First-principles data

## B₆C in R3̄m, no. 166
HSE06 results
volume: 7.7 Å³ per atom
measured: B6C (Cmcm): volume = 8.21 Å³/atom (diffraction)